3R-MoS2 (+3% uniaxial strain along [11-20], other dimensions held) was studied in rev-vdW-DF2, where its theoretical bandgap equals 0.73 eV.
Within HSE06, Mg4IrPdIn2 [P-6m2] (on the lattice of Mg4IrNiIn2) is found to have a theoretical bandgap of 0.00 eV.
TeO2 [Fdd2] (at 15 GPa) was studied in HSE06, where its theoretical bandgap equals 4.30 eV. As measured, TeO2 (P41212) at ambient pressure has an optical gap of 3.5 eV.
Within AM05, HfTiGe4 [Amm2] is found to have a theoretical bandgap of 0.00 eV.
Al8P4As3Sb [P3m1] (-2.25% uniaxial strain along [11-20], other dimensions held) was studied in HSE06, where its theoretical bandgap equals 0.65 eV.
B4N3P [Cm] was studied in GFN1-xTB (tight binding), where its theoretical bandgap equals 3.68 eV.
Within r2SCAN0, InAl2As2Bi [Pm] (on the lattice of InAl2As2Sb) is found to have a theoretical bandgap of 1.11 eV.
thortveitite-type Sc2Ge2O7 (+3% biaxial strain in the (100) plane, other dimensions held) was studied in PBEsol, where its theoretical bandgap equals 3.80 eV.
Within B3PW91, KNaTeBr6 [P312] (+1% uniaxial strain along [11-20], other dimensions held) is found to have a theoretical bandgap of 3.71 eV.
Within HSE03+SOC, ZrTiAg2Cu2In2 [P-4m2] (on the lattice of ZrTiPd2Cu2In2) is found to have a theoretical bandgap of 0.00 eV.
CaIrFeGe2 [F222] was studied in PBEsol+DMFT, where its theoretical bandgap equals 0.00 eV.
RuO4 [C2/c] (at 1.5 GPa) was studied in r2SCAN+D3(BJ), where its theoretical bandgap equals 2.56 eV.
MgAg2SnS4 [P-42m] (-3% biaxial strain in the (001) plane) was studied in PBEsol, where its theoretical bandgap equals 0.46 eV.
Within HSE06, PbZnCd2Se2Te2 [Cm] is found to have a theoretical bandgap of 1.63 eV.
Within HSE06, Ti5Pd [Cmmm] (+1% uniaxial strain along [100]) is found to have a theoretical bandgap of 0.00 eV.
HgAl4As4Se [R3m] was studied in r2SCAN0, where its theoretical bandgap equals 2.81 eV.
Hg3CdS2Se2 [Cmm2] was studied in rSCAN, where its theoretical bandgap equals 0.00 eV.
Within HSEsol, Al4NPBi2 [Pm] is found to have a theoretical bandgap of 0.00 eV.
ZnWO4 [I41/a] was studied in r2SCAN, where its theoretical bandgap equals 2.47 eV.
Within N12, alpha-Zn3V2O8 is found to have a theoretical bandgap of 2.76 eV. Experiment gives it a band gap of 2.96 eV (powder, UV-vis absorption edge with integrating sphere).
Within SCAN, Sc2InGaN4 [Cmmm] (+3.6% biaxial strain in the (100) plane, other dimensions held) is found to have a theoretical bandgap of 0.19 eV.
Within PBEsol, Ga4AlP4As [Imm2] (+0.8% biaxial strain in the (010) plane) is found to have a theoretical bandgap of 1.28 eV.
CaZr2Ir2 [I4/mmm] (-1.5% biaxial strain in the (001) plane) was studied in LAK, where its theoretical bandgap equals 0.00 eV.
Ga2Al4N5P [P3m1] (+2.25% biaxial strain in the (11-20) plane, other dimensions held) was studied in HSE06, where its theoretical bandgap equals 0.00 eV.